* Ti3CN2 (Immm), -2.4% biaxial strain in the (010) plane: DFT (r2SCAN) atomic volume 9 A^3/atom
* SnGeO4 (Cmmm), +1.6% uniaxial strain along [100]: DFT (LDA) calculated energy gap 1.1 eV
* TaW6 (C2/m), -3.6% biaxial strain in the (001) plane, other dimensions held: DFT (PBEsol) (remark: doubtful: the k-mesh, or the interpolation on it, may be too coarse) N(E) within ~0.2 eV of EF 0.389 states/eV per atom
* Ni4In3Al3 (P2/m), +1.2% uniaxial strain along [100]: DFT (PBE) longest Ni–neighbour distance in the first coordination sphere 2.821 Å, average transverse strain -0.303 %
* wurtzite InSb (P63mc): PET-OMat-S (machine-learned potential) (remark: without LO-TO splitting) highest optical phonon frequency at Γ 163 cm^-1 [experimental value: InSb (zincblende, F-43m): highest zone-centre phonon 179.6 cm⁻¹ (300 K, polarized micro-Raman)]
* hexagonal Si3Sn3V10 (No. 189), -3.6% biaxial strain in the (10-10) plane: PET-OMAD-S (machine-learned potential) strain energy 25.73 meV per atom, average in-plane stress (tensile positive) -7.515 GPa
* tetragonal AgCd2Sr (No. 123): r2SCAN+D3(BJ) (remark: doubtful) N(E) within ~0.2 eV of EF 0.438 states/eV per atom
* zincblende FeN (No. 216), +1.6% uniaxial strain along [110]: DFT (PBE) atomic volume 10 A^3/atom [experimental value: unstrained FeN (F-43m): volume 9.99 Å³/atom (diffraction)]
* orthorhombic In2N4ScY (No. 47): DFT (PBEsol) unit-cell edge length a 3.285 Å, unit cell dimension b 4.705 Å, cell parameter along the c axis 6.585 Å, volumetric mass density 6.846 g/cm³, mean nearest-neighbour (NN) spacing 2.299 Å, shortest N–neighbor distance in the first coordination shell 2.262 Å
* tetragonal AgTi2 (No. 139), +1.5% uniaxial strain along [110]: DFT (LDA) average transverse strain -0.578 %
* tetragonal Bi2Ga2InP (No. 119), +1% uniaxial strain along [100]: DFT (PBEsol) calculated energy gap 0.0 eV
* B27 SiTi, -1.6% uniaxial strain along [010]: DFT (r2SCAN) atomic volume 15 A^3/atom
* rhombohedral AlInSb2 (No. 160): PBE0@PBE calculated Eg (direct) 1.706 eV
* SnMoS2Se2, sheet: DFT (LDA) electron work function 5.6 eV
* α-BiMn: DFT (r2SCAN) atomic volume 24 A^3/atom [experimental value: volume 24.50 Å³/atom (diffraction)]
* hexagonal N4Si3 (No. 176), at 20 GPa, started as P63: DFT (PBE) volumetric mass density 3.376 g/cm³, mean nearest-neighbour (NN) spacing 1.703 Å, closest interatomic contact involving silicon 1.701 Å [experimental value: N4Si3 (β, P63/m) at ambient pressure: density 3170 kg/m³]
* orthorhombic HfN4V3 (No. 65): DFT (PBE) (remark: doubtful) net spin moment 0.2 Bohr magnetons per atom
* SbTaC2 (P63mc), on the lattice of SbVC2: DFT (PBE) N(E) within ~0.2 eV of EF 0.437 states/eV per atom
* monoclinic B4FeNi3 (No. 6): optB88-vdW net spin moment 0.1 Bohr magnetons per atom
* tetragonal CoFeMn2Ni12 (No. 139): DFT (PBE) (remark: doubtful: it includes the strain energy of another functional's geometry) formation energy per atom -0.1 eV atom⁻¹
* rhombohedral BrClK2 (No. 166): HSE06@PBE calculated energy gap 5.7 eV
* bct In: DFT (PBEsol) C44 12.97 GPa [experimental value: C44 6.52 GPa (tetragonal, single crystal)]
* monoclinic Ge3Sn (No. 12), +1.5% shear strain between [001] and [010]: GFN1-xTB (tight binding) strain energy 0.535 meV per atom, shear stress σs 0.409 GPa
* CsCl-type CaHg (Pm-3m): DFT (r2SCAN) N(E) within ~0.2 eV of EF 0.510 states/eV per atom, avg. Fermi velocity vF 8.907 10⁵ m/s
* orthorhombic O6Pb2TiZr (No. 44), +3% shear strain between [010] and [001]: DFT (PBE) mean nearest-neighbour (NN) spacing 2.051 Å, shortest Zr–neighbor distance in the first coordination shell 2.009 Å, longest Zr–neighbour distance in the first coordination sphere 2.270 Å
* monoclinic CNa2O3 (No. 12), +1.5% biaxial strain in the (001) plane, other dimensions held: PET-OMat-S+D3(BJ) (machine-learned potential) strain energy 2.314 meV per atom, average in-plane stress (tensile positive) 2.085 GPa
* Br2Ti, isolated sheet, on the lattice of ZrBr2: hybrid DFT (HSE06) calculated energy gap 0.8 eV
* rutile O2Ti (No. 136), +1.8% shear strain between [110] and [001]: hybrid DFT (HSE06) calculated energy gap 3.3 eV [experimental value: unstrained O2Ti (rutile, P42/mnm): band gap 3.0 eV (direct)]
* monoclinic IrNiSi2 (No. 6): DFT (PBE) atomic volume 14 A^3/atom
* monoclinic Nb2S7Sr3 (No. 12), at 2 GPa: DFT (PBEsol) unit-cell edge length a 6.689 Å, unit cell dimension b 6.685 Å, cell parameter along the c axis 12.48 Å, volumetric mass density 4.157 g/cm³, mean nearest-neighbour (NN) spacing 2.540 Å, shortest S–neighbor distance in the first coordination shell 2.364 Å
* monoclinic Co3GeNi5Si3 (No. 6), +2.25% shear strain between [001] and [100]: GFN1-xTB (tight binding) strain energy 0.391 meV per atom, shear stress σs 0.533 GPa
* Sr2InMnGe2 (Pnma): DFT (PBE) net spin moment 0.6 Bohr magnetons per atom